First-principles data

Crystal & Symmetry & Case & Method & Remark & Result & expt. \\
\hline
orthorhombic yttrium palladium arsenide (Y3Pd4As4) & #71 & - & PBEsol & - & volume per atom 18.9 Å^3/atom & - \\
rhombohedral bismuth telluride (Bi8Te3) & #166 & biaxially strained by -1% in the (0001) plane & MACE-MPA-0 (machine-learned potential) & - & volume per atom 36.5 Å^3/atom & - \\
trigonal SiSn & #156 & - & HSE06 & - & K0 64 GPa & - \\
orthorhombic Sc8AsP5Se2 & #71 & with the lattice vectors of Sc8AsP5S2 & r2SCAN & - & mean NN distance 2.628 Å; ⟨dNN⟩ (Se site, 6-fold coordination) 2.702 Å & - \\
rhombohedral Hg5Se4Te & #160 & - & r2SCAN & - & volume per atom 30.8 Å^3/atom & - \\
hexagonal Ge2Sb2Te5 & #164 & under +3% shear between [1-100] and [0001] & BEEF-vdW & - & E(ε) − E(0) 1.051 meV per atom; tangential stress 0.324 GPa & - \\
tetragonal intermetallic Sc6AlSn & #123 & under +4.5% shear between [001] and [100] & LDA & - & density of states N(E) averaged over approximately EF ± 0.2 eV 1.689 states/eV per atom & - \\
CuAgBiF8 & Cm & -2.25% uniaxial strain along [100] & PBEsol & - & volume per atom 14.9 Å^3/atom & - \\
trigonal intermetallic AgNi8CuSn2 & #156 & - & HSE06 & - & density of states N(E) averaged over approximately EF ± 0.4 eV 0.529 states/eV per atom & - \\
Mo2RuCo3 & R-3m & - & WC & - & density of states N(E) averaged over approximately EF ± 0.2 eV 1.516 states/eV per atom; spin polarization near EF -23.23 %; largest local spin magnetic moment μ_spin 0.905 μ_B & - \\
orthorhombic intermetallic V2MoSn & #40 & biaxially strained by -1.5% in the (010) plane & r2SCAN & - & E(ε) − E(0) 7.089 meV per atom; average in-plane stress (tensile positive) -4.827 GPa & - \\
Lu3ScSb4 & Pm-3m & -1.5% uniaxial strain along [111] & r2SCAN & doubtful & extinction coefficient at 589 nm 1.773 & - \\
tetragonal tantalum germanide (Ta3Ge) & #82 & biaxially strained by +1.5% in the (001) plane & PBEsol & - & density of states N(E) averaged over approximately EF ± 0.4 eV 0.666 states/eV per atom; E(ε) − E(0) 8.604 meV per atom; average in-plane stress (tensile positive) 5.456 GPa & - \\
tetragonal Bi2OS2 & #129 & - & HISS & - & electron band mass 0.20 m_0 & - \\
trigonal TiSn4Se8Te2 & #156 & - & rev-vdW-DF2 & - & calculated energy band gap 0.00 eV & - \\
tetragonal intermetallic LaZn3Al & #107 & +0.8% strain applied along the [110] axis & r2SCAN & - & cell parameter a 4.356 Å; lattice constant c 10.43 Å; density 6.078 g/cm3; mean NN distance 2.688 Å; minimum distance from Al to its nearest neighbors 2.513 Å; distance from Al to its farthest first-shell neighbor 2.573 Å & - \\
CH6N4O4 & P21/c & at 6 GPa & HSE06+D3 & - & cell parameter a 3.361 Å; b 13.11 Å; lattice constant c 10.31 Å; density 2.075 g/cm3; mean NN distance 1.121 Å; minimum distance from O to its nearest neighbors 1.245 Å & CH6N4O4 (P21/c): a = 3.701, b = 13.875 Å (single crystal, 296 K, single-crystal X-ray diffraction, on the paper's own axes) \\
YSc2InAs & P4/mmm & - & HSE06 & doubtful: it includes the strain energy of another functional's geometry & formation enthalpy -0.70 eV/atom & - \\
tetragonal Pb4SnS3Se2 & #139 & - & PBEsol & - & K0 56 GPa & - \\
hexagonal intermetallic Co2In & #194 & - & r2SCAN & - & density of states N(E) averaged over approximately EF ± 0.2 eV 0.894 states/eV per atom; spin polarization near EF -69.60 %; largest local spin magnetic moment μ_spin 2.017 μ_B & - \\
wolframite TaInO4 & - & biaxially strained by -2% in the (010) plane & CHGNet 0.3.0+D3(BJ) (machine-learned potential) & - & E(ε) − E(0) 6.561 meV per atom; average in-plane stress (tensile positive) -4.282 GPa & - \\
Sc3Fe2Ru6Ni & R-3m & - & PET-OMat-S (machine-learned potential) & - & K0 174 GPa & - \\
monoclinic intermetallic Au8Zn2Ga & #12 & - & PBEsol & - & cell parameter a 14.25 Å; b 4.079 Å; lattice constant c 6.510 Å; density 16.40 g/cm3; mean NN distance 2.688 Å; β (conventional cell) 108.1 degrees & - \\
tetragonal Zn2SiO4 & #122 & -3% strain applied along the [001] axis & PBEsol & - & E(ε) − E(0) 2.715 meV per atom; uniaxial stress (+ tensile, − compressive) -2.435 GPa & - \\
cubic intermetallic MoCu3 & #225 & - & PBEsol & - & volume per atom 12.5 Å^3/atom & - \\
tetragonal strontium zirconium oxide (Sr4Zr3O10) & #139 & uniaxial strain ∥ [110]: +2%, transverse dimensions constant & PET-MAD-S 1.6 (machine-learned potential) & - & E(ε) − E(0) 4.435 meV per atom; uniaxial stress (+ tensile, − compressive) 4.701 GPa & - \\
monoclinic intermetallic Ti3Fe2Co & #8 & with the lattice vectors of Mn3Fe2Co & PBEsol & - & mean NN distance 2.338 Å; ⟨dNN⟩ (Ti site, 8-fold coordination) 2.421 Å & - \\
triclinic Ga2SbAs & #1 & Cm-ordered, unlike-pair fraction 58% & HSE06 & - & calculated energy band gap 0.48 eV & GaAs0.5Sb0.5 (alloy, F-43m): band gap 0.81 eV \\
monoclinic C6HF5O & #9 & -2% strain applied along the [100] axis & r2SCAN+D3(BJ)-ATM & - & E(ε) − E(0) 0.179 meV per atom; uniaxial stress (+ tensile, − compressive) -0.234 GPa & - \\
tetragonal intermetallic VRu8 & #139 & - & PBEsol & - & density of states N(E) averaged over approximately EF ± 0.2 eV 1.169 states/eV per atom; G_Hill 168.2 GPa; VRH-averaged elastic modulus E 430.1 GPa; single-crystal elastic constant C11 580.3 GPa; single-crystal elastic constant C12 144.4 GPa; single-crystal elastic constant C13 245.2 GPa & - \\
trigonal lead magnesium chloride (PbMg2Cl6) & #162 & - & r2SCAN & - & electron band mass 0.89 m_0 & - \\
rhombohedral barium titanium hydride (BaTiH4) & #166 & - & PBEsol & - & density of states N(E) averaged over approximately EF ± 0.2 eV 0.481 states/eV per atom; G_Hill 30.15 GPa; VRH-averaged elastic modulus E 77.73 GPa; single-crystal elastic constant C11 82.60 GPa; single-crystal elastic constant C12 32.90 GPa; single-crystal elastic constant C13 52.39 GPa & - \\